r²SCAN predicts that intermetallic La2CuSn6 in Amm2, no. 38 (+1% (001) biaxial strain) has a volume of 27.5 Å³/atom. r²SCAN predicts that 1T-molybdenum(IV) selenide has a calculated band gap of 0.00 eV. Experimentally, MoSe2 (P63/mmc) has a band gap of 1.2 eV (single crystal, optical absorption). GGA-PBEsol gives intermetallic Co3Ag2Cu2 in Cm, no. 8 (under an applied pressure of 15 GPa) a magnetic moment of 0.64 μB/atom. MACE-MPA-0 (machine-learned potential) predicts that intermetallic MgCoAgIn in P-42m, no. 111 has a formation energy of 0.02 eV/atom. SCAN predicts that InTeCl (indium telluride chloride) in C2/m, no. 12 (remark: doubtful: it includes the strain energy of another functional's geometry) has a formation energy of -0.77 eV/atom. GGA-PBEsol gives intermetallic Cr7Pb in I4/mmm, no. 139 (remark: doubtful) a density of states within about 0.2 eV of the Fermi level of 0.473 states/eV per atom, a spin polarisation near the Fermi level of -54.39 %, a shear modulus (Hill average) of 96.83 GPa, a Young's modulus (Hill average) of 242.6 GPa, an elastic constant C11 of 278.9 GPa and an elastic constant C12 of 114.7 GPa. GGA-PBEsol predicts that intermetallic Au2Pb3 in P6_3/mmc, no. 194 has a density of states within about 0.2 eV of the Fermi level of 0.495 states/eV per atom. HSE06@PBE gives beta-stannous selenide in Cmcm, no. 63 (uniaxial strain ∥ [001]: +2%, transverse dimensions constant) a calculated smallest direct gap of 0.759 eV. Experiment gives unstrained SnSe (orthorhombic layered Pmcn, Pnma) a smallest direct gap of 1.05 eV (300 K, polarised white-light reflection/transmission). HSE predicts that the hafnium tungsten selenide HfWSe4 in P2/m, no. 10 (+0.75% (001) biaxial strain) has a calculated band gap of 0.00 eV. PET-OMat-S (machine-learned potential) gives γ-Nb4N3 (-1.5% strain applied along the [110] axis) a volume of 12.1 Å³/atom. rVV10 gives WAs in P4/nmm (on the lattice of WSi) a density of states within about 0.2 eV of the Fermi level of 0.421 states/eV per atom and a mean Fermi velocity of 6.765 10⁵ m/s. GGA-PBEsol gives intermetallic NbPd6Cu in Amm2, no. 38 (+3% (010) biaxial strain) a density of states within about 0.4 eV of the Fermi level of 0.763 states/eV per atom, an energy relative to the unstrained cell of 26.87 meV/atom and a mean in-plane stress, positive in tension of 9.551 GPa. r²SCAN predicts that Pd2Ni2GeTi in P4mm, no. 99 has a density of states within about 0.2 eV of the Fermi level of 0.374 states/eV per atom. rMS-RPBEl predicts that the lead aluminum tantalum oxide Pb2AlTaO6 in P4/mmm, no. 123 (in the Pb2FeTaO6 lattice) has a median energy of the optical transitions of 5.848 eV. GGA-PBEsol predicts that FeIr2 in P-3m1 (spins parallel) has a largest spin moment on one atom of 2.278 μB, a density of states within about 0.4 eV of the Fermi level of 1.081 states/eV per atom and a spin polarisation near the Fermi level of -0.53 %. GGA-PBEsol predicts that intermetallic Ti3Ir in Fm-3m, no. 225 (remark: not the ground state) has an energy relative to the Pm-3n structure of 48.52 meV/atom, a Poisson's ratio (Hill average) of 0.334, a longitudinal speed of sound in a polycrystal of 5.375 km/s, a transverse speed of sound in a polycrystal of 2.682 km/s and an elastic Debye temperature of 363.2 K. Experimentally, Ti3Ir (A15, Pm-3n) has a Debye temperature of 238 K. DFT-LDA gives intermetallic ZrMnPt2 in I-4m2, no. 119 (↑↑↓) a density of states within about 0.4 eV of the Fermi level of 0.685 states/eV per atom, a spin polarisation near the Fermi level of -7.97 %, a largest spin moment on one atom of 3.128 μB and an energy relative to the parallel start of 74.58 meV per Mn atom. optPBE-vdW predicts that intermetallic Mg2Y3 in P4/mmm, no. 123 (under an applied pressure of 4.5 GPa) has a reflectance at 589 nm of 56.41 %, a refractive index at 589 nm of 2.852, an extinction coefficient at 589 nm of 3.367 and an extinction coefficient at 193 nm of 1.868. r2SCAN0 gives Au2MgSiSe4 in I-42m, no. 121 a calculated smallest direct gap of 1.763 eV. r2SCAN+SOC predicts that TiSi in Pm-3m has a calculated band gap of 0.00 eV. Measurements on TiSi (Pnma) find a band gap of 0 eV (metallic, no gap). rVV10 gives PdTe2Br6 in P-1, no. 2 (under an applied pressure of 2 GPa) a longest distance from Te to its first shell of neighbours of 2.607 Å and a change in volume of -9.600 %. HISS gives intermetallic Y2CoIr2Au in C2/m, no. 12 a calculated band gap of 0.00 eV. r²SCAN gives the europium tin zinc telluride Eu3SnZnTe5 in R3m, no. 160 (+3% (0001) biaxial strain) a volume of 33.4 Å³/atom. GGA-PBEsol gives intermetallic Fe4Ni3 in I4/mmm, no. 139 (-3.6% strain applied along the [001] axis) a volume of 10.7 Å³/atom. GGA-PBEsol gives intermetallic MnIr2Sn4 in R-3m, no. 166 (remark: not the ground state) a lowest optical phonon at the zone centre (negative if imaginary) of 41.08 cm⁻¹. PET-OMAD-S (machine-learned potential) gives Si5Ge6C in P3m1 a formation energy of 0.21 eV/atom. r²SCAN gives Al5NAs2Sb2 in R3m, no. 160 a volume of 22.7 Å³/atom. BEEF-vdW gives HfCoPdIn in P42/mmc (remark: doubtful) a magnetic moment of 0.18 μB/atom. HSE06+D3 predicts that C2N4O4Se3 in C2/c, no. 15 has a calculated smallest direct gap of 2.080 eV and a hole mass (harmonic mean over directions) of 4.086 m_e. HSE predicts that PbSnO3 in R-3 (at 10 GPa) has a calculated band gap of 3.55 eV. Experimentally, PbSnO3 (Fd-3m) at ambient pressure has a band gap of 2.8 eV (powder, UV-vis diffuse reflectance). GGA-PBEsol gives MoWY2Ge2C in Cm, no. 8 (-3% strain applied along the [001] axis) a volume of 17.4 Å³/atom. HSE predicts that CsVSe2 in C2/c (spins ferromagnetic) (remark: doubtful: a missing or small moment may come from starting with too little spin, or none) has a largest spin moment on one atom of 0.002 μB.